| formula | symmetry | theory | Young modulus [GPa] | experimental value |
|---|---|---|---|---|
| Sc7B10S2 | P-6m2 | r2SCAN | 369 | - |
| Si4B30As4P | P-1 | r2SCAN+rVV10 | 324 | - |
| Li5Sr2Mg2O2F9 | P4mm | r2SCAN | 130 | - |
| LiIn3GaP3TeS | Imm2 | r2SCAN+rVV10 | 64 | - |
| HfSnO4 | P2/c | r2SCAN | 231 | - |
| NiCrO3 | P-1 | r2SCAN+U | 257 | - |
| Ni2Sc8N8H | C2/m | r2SCAN | 340 | - |
| ZrTiO4 | P2/c | r2SCAN | 229 | ZrTiO4 (alloy, Pbcn): Young's modulus = 161 GPa (impulse excitation on ceramics of several porosities) |